formula & space group & system & method & remark & result & observed \\
\hline
tetragonal Al1 As3 Ga2 & No. 119 & - & GFN1-xTB (tight binding) & - & total energy with respect to the P-4m2 configuration with 44% unlike-atom pairs -0.608 meV/atom & - \\
Li2PdCd & Fm-3m & - & PET-MAD-S 1.6 (machine-learned potential) & - & volume 14.9 A^3/atom & - \\
Sn3Si4C5Ge2 & Cm & at 4.5 GPa & DFT (PBE) & - & volume 14.9 A^3/atom & - \\
alpha-Al$_{2}$O$_{3}$ & No. 167 & -1.2% biaxial strain in the (0001) plane & DFT (PBE) & without LO-TO splitting & top zone-centre optical mode 737 cm^-1 & unstrained Al2O3 (corundum, R-3c): highest zone-centre phonon 751 cm⁻¹ (ceramic, Raman backscattering) \\